Simulation summary

PBEsol predicts that rhombohedral lithium aluminum tin oxide (LiAlSn2O6) (R3) has an elastic modulus C33 of 234.0 GPa, an elastic modulus C44 of 86.46 GPa, an isotropic Poisson ratio (VRH) of 0.238, a polycrystalline longitudinal sound velocity of 6.741 km s⁻¹, a polycrystalline shear wave velocity of 3.953 km s⁻¹ and a θ_D from elastic constants of 593.8 K.
HSE06+D3(BJ) gives orthorhombic TaZrSi2Te2 (Imma) an atomic volume of 20 Å3/atom.
HSE06 gives Sc2RuPt (P4/mmm) (+2% biaxial strain in the (100) plane) (remark: doubtful) an electronic density of states near the Fermi level (within about 0.2 eV) of 0.180 states/eV per atom and a Fermi-surface average of v_F of 6.801 10⁵ m/s.
r2SCAN predicts that tetragonal titanium niobium carbide (TiNbC) (I41md) (at the lattice parameters of TiVC) has a mean nearest-neighbor separation of 2.042 angstrom and an average distance from the Nb site to its 3 nearest neighbors of 2.134 angstrom.
SevenNet-0 (machine-learned potential) predicts that Fe3Cu4Ga (P4/mmm) has a bulk modulus of 154 GPa.
PBEsol+D3(BJ) predicts that monoclinic LaNaSeS (C2/m) has an enthalpy of formation of -1.9 eV per atom.
LDA predicts that orthorhombic strontium indium copper sulfide (SrInCuS3) (Cmcm) (remark: without LO-TO splitting) has a highest optical phonon frequency at Γ of 290 cm⁻¹.
AK13 predicts that orthorhombic ordered AlAs0.5Sb0.5 (Pmn21) has a directional harmonic mean hole mass ⟨1/m_h*⟩⁻¹ of 0.332 m0.
HISS+SOC gives tetragonal magnesium tin antimonide (Mg4SnSb) (P4/mmm) an atomic volume of 26 Å3/atom.
N12 gives tetragonal V-In compound V2In (I4/mmm) (-2% equibiaxial strain in (001)) a lowest zone-center optical phonon frequency (negative if imaginary) of 153.9 cm⁻¹.
WC predicts that Sc4Zr2Pd5Pt (C2/m) has an electronic density of states near the Fermi level (within about 0.4 eV) of 0.610 states/eV per atom.
PBEsol predicts that monoclinic lanthanum pyrosilicate (C2/m) has an atomic volume of 15 Å3/atom. Experiment gives La2Si2O7 (P-1) a volume of 13.17 Å³/atom (diffraction).
vdW-DF3-opt2 predicts that Ca2AuP (Fm-3m) has a directional harmonic mean hole mass ⟨1/m_h*⟩⁻¹ of 0.091 m0, a polycrystalline shear modulus in the Voigt-Reuss-Hill approximation of 34.37 GPa, a Hill-averaged Young's modulus of 86.56 GPa, an elastic modulus C11 of 132.6 GPa and an elastic modulus C12 of 23.60 GPa.
PBEsol gives Rb2Mg2AsSb (P4mm) a lowest zone-center optical phonon frequency (negative if imaginary) of 64.18 cm⁻¹.
HSE06+D3(BJ) predicts that monoclinic ordered Zr0.75Ti0.25Se0.5Te1.5 (P2/m) (+1% equibiaxial strain in (001)) has a theoretical E_gap of 0.0 eV.
vdW-DF-cx predicts that VZn3 (P63/mmc) (remark: doubtful: it includes the strain energy of another functional's geometry) has an energy relative to the Pm-3m phase of 84.23 meV/atom.
LDA predicts that rhombohedral TaS2H (R3m) has a directional harmonic mean hole mass ⟨1/m_h*⟩⁻¹ of 0.875 m0, a polycrystalline shear modulus in the Voigt-Reuss-Hill approximation of 40.83 GPa, a Hill-averaged Young's modulus of 100.3 GPa, an elastic modulus C11 of 259.9 GPa and an elastic modulus C12 of 77.50 GPa.
HSE06 predicts that MgCN2 (P63/mmc) (+1.5% shear strain between [1-100] and [11-20]) has a theoretical direct band gap of 5.316 eV.
PBEsol predicts that rhombohedral ordered In0.6Al0.4P0.8Sb0.2 (R3m) (ε_biax = +4.5% in the (0001) plane, all other strains zero) has a theoretical E_gap of 0.0 eV.
PBEsol gives monoclinic rubidium thallium indium oxide (Rb2TlInO4) (P2/m) a lowest zone-center optical phonon frequency (negative if imaginary) of 72.59 cm⁻¹, an ε_∞ (isotropic average) of 4.672 and a n_∞ (orientational average) of 2.162.
PBEsol predicts that InGa3P2Sb2 (C2) has a directional harmonic mean hole mass ⟨1/m_h*⟩⁻¹ of 0.086 m0, a polycrystalline shear modulus in the Voigt-Reuss-Hill approximation of 35.92 GPa, a Hill-averaged Young's modulus of 90.44 GPa, an isotropic Poisson ratio (VRH) of 0.259 and an estimated Vickers hardness (empirical correlation) of 5.424 GPa.
r2SCAN predicts that orthorhombic La-Ir-Ni compound La2Ir2Ni (Immm) has a unit-cell edge length a of 4.278 angstrom, a unit cell dimension b of 5.674 angstrom, a unit-cell edge length c of 8.652 angstrom, a density of 11.40 g/cc, a mean nearest-neighbor separation of 2.714 angstrom and a smallest first-neighbour distance of nickel of 2.541 angstrom.
PBEsol predicts that orthorhombic magnesium calcium oxide (Mg3CaO4) (Pmmm) (remark: without LO-TO splitting) has a highest optical phonon frequency at Γ of 585 cm⁻¹.
LDA predicts that tetragonal Mg4GeSe5 (I4/m) (+1% equibiaxial strain in (001)) has an atomic volume of 20 Å3/atom.